Calculated properties

[PBE+SOC] HfC in No. 225, with the lattice vectors of TaC: Poisson's ratio from the Hill-averaged bulk and shear moduli = 0.231, isotropic aggregate VP = 6.898 km/s, speed of sound (shear waves, polycrystal) = 4.078 km/s, Debye temperature ΘD from the average sound velocity = 601.3 K [experiment: unstrained HfC (Fm-3m): Poisson's ratio 0.17 (298 K, approximate value); unstrained HfC (NaCl type, Fm-3m): Debye temperature 552 K (from elastic constants)]
[DFT-PBEsol] Pt3Cd in Pm-3m: Poisson's ratio from the Hill-averaged bulk and shear moduli = 0.370, isotropic aggregate VP = 4.113 km/s, speed of sound (shear waves, polycrystal) = 1.867 km/s, Debye temperature ΘD from the average sound velocity = 249.9 K
[DFT-PBE] Cu2O in No. 224: Poisson's ratio from the Hill-averaged bulk and shear moduli = 0.467, isotropic aggregate VP = 4.554 km/s, speed of sound (shear waves, polycrystal) = 1.127 km/s, Debye temperature ΘD from the average sound velocity = 161.1 K [experiment: Poisson's ratio 0.453 (Cu2O type, 293 K, Hill average from single-crystal elastic constants, ultrasonic pulse), longitudinal speed of sound 4.5 km/s (single crystal), Debye temperature 188 K]
[DFT-PBEsol] cubic Ca2Ge: Poisson's ratio from the Hill-averaged bulk and shear moduli = 0.228, isotropic aggregate VP = 5.003 km/s, speed of sound (shear waves, polycrystal) = 2.970 km/s, Debye temperature ΘD from the average sound velocity = 315.1 K
[DFT-PBEsol] ordered Mg0.5Hg0.5Al2O4 in No. 216: Poisson's ratio from the Hill-averaged bulk and shear moduli = 0.328, isotropic aggregate VP = 7.282 km/s, speed of sound (shear waves, polycrystal) = 3.686 km/s, Debye temperature ΘD from the average sound velocity = 566.6 K
[DFT-PBE] AuCu3-type YSn3 in No. 221: Poisson's ratio from the Hill-averaged bulk and shear moduli = 0.373, isotropic aggregate VP = 3.240 km/s, speed of sound (shear waves, polycrystal) = 1.458 km/s, Debye temperature ΘD from the average sound velocity = 163.7 K [experiment: Debye temperature 210 K (calorimetric)]
[DFT-r2SCAN] double perovskite LiSr2ReO6 in No. 225: Poisson's ratio from the Hill-averaged bulk and shear moduli = 0.259, isotropic aggregate VP = 5.391 km/s, speed of sound (shear waves, polycrystal) = 3.073 km/s, Debye temperature ΘD from the average sound velocity = 443.2 K
[DFT-PBE] cubic CdF2: Poisson's ratio from the Hill-averaged bulk and shear moduli = 0.368, isotropic aggregate VP = 4.636 km/s, speed of sound (shear waves, polycrystal) = 2.116 km/s, Debye temperature ΘD from the average sound velocity = 296.2 K [experiment: Poisson's ratio 0.358 (fluorite, 295 K, Hill average of single-crystal constants, ultrasonic pulse), longitudinal speed of sound 4.829 km/s (fluorite, 295 K, Hill average of single-crystal constants, ultrasonic pulse), transverse speed of sound 2.274 km/s (fluorite, 295 K, Hill average of single-crystal constants, ultrasonic pulse), Debye temperature 337 K (fluorite, from elastic constants)]
[DFT-PBEsol] B2 AuMg: Poisson's ratio from the Hill-averaged bulk and shear moduli = 0.344
[DFT-PBE] CsBaI3 in No. 221: Poisson's ratio from the Hill-averaged bulk and shear moduli = 0.327
[DFT-r2SCAN] SrAl2 in No. 227, with the lattice vectors of BaAl2 (remark: doubtful): Poisson's ratio from the Hill-averaged bulk and shear moduli = 0.144, speed of sound (shear waves, polycrystal) = 3.263 km/s
[DFT-PBEsol] TiGeSi4N8 in No. 216: Poisson's ratio from the Hill-averaged bulk and shear moduli = 0.242, isotropic aggregate VP = 10.50 km/s, speed of sound (shear waves, polycrystal) = 6.124 km/s, Debye temperature ΘD from the average sound velocity = 972.7 K
[DFT-r2SCAN] ordered Si0.625Ge0.375 in No. 215: Poisson's ratio from the Hill-averaged bulk and shear moduli = 0.203, estimated Vickers hardness (empirical correlation) = 9.817 GPa, isotropic aggregate VP = 7.018 km/s, speed of sound (shear waves, polycrystal) = 4.286 km/s, Debye temperature ΘD from the average sound velocity = 510.6 K
[RPBE] Mg3GaP in No. 221: Poisson's ratio from the Hill-averaged bulk and shear moduli = 0.300, isotropic aggregate VP = 5.169 km/s, speed of sound (shear waves, polycrystal) = 2.762 km/s, Debye temperature ΘD from the average sound velocity = 318.3 K
[rev-vdW-DF2] zinc-blende CuCl in F-43m: Poisson's ratio from the Hill-averaged bulk and shear moduli = 0.444, isotropic aggregate VP = 3.898 km/s, speed of sound (shear waves, polycrystal) = 1.242 km/s, Debye temperature ΘD from the average sound velocity = 156.2 K [experiment: Poisson's ratio 0.396 (zincblende, Hill average from single-crystal stiffnesses, ultrasonic pulse), longitudinal speed of sound 3.512 km/s (zincblende, Hill average from single-crystal stiffnesses, ultrasonic pulse), transverse speed of sound 1.456 km/s (zincblende, Hill average from single-crystal stiffnesses, ultrasonic pulse), Debye temperature 179.3 K (calorimetric, heat capacity at 2-16 K extrapolated to 0 K)]
[WC] SrSnO3 in No. 221, with the lattice vectors of SrTiO3: Poisson's ratio from the Hill-averaged bulk and shear moduli = 0.298, isotropic aggregate VP = 7.903 km/s, speed of sound (shear waves, polycrystal) = 4.237 km/s, Debye temperature ΘD from the average sound velocity = 618.2 K